Simulation summary

Co₁₆FeMn [C2/m] by DFT-r2SCAN -> magnetic moment per atom 1.98 μB/atom
Ag₂BaSiO₃Se [Cmm2], ε_biax = +1% in the (100) plane by DFT-PBEsol -> strain energy per atom 0.922 meV per atom, direction-averaged in-plane stress σ_ip (positive for tension) 0.835 GPa
AlAgSe₂ [R3m] by DFT-HSE06 -> calculated VBM–CBM gap 0.00 eV; vs experiment: AlAgSe2 (I-42d): band gap 2.7 eV (powder, diffuse reflectance)
La2Ir5PtCd [Cm] by DFT-r2SCAN -> lattice parameter a 9.783 Å, unit-cell edge length b 5.634 Å, c-axis lattice parameter 6.368 Å, density ρ 14.64 g/cm3, mean nearest-neighbour (NN) spacing 2.705 Å, cell angle beta (conventional cell) 91.18 °
Pt₆Te₅S [R32] by DFT (LDA) -> cell volume per atom 20.1 Å3/atom
Al₇Ni₂Co₃Pt₂ [P2/m] by DFT-r2SCAN -> magnetic moment per atom 0.26 μB/atom
V₄WC₅ [P3m1] by AM05 -> DOS near E_F (about ±0.2 eV) 0.609 states/eV per atom
Co₃U [R3̄m] by DFT-HSE06 -> calculated VBM–CBM gap 0.00 eV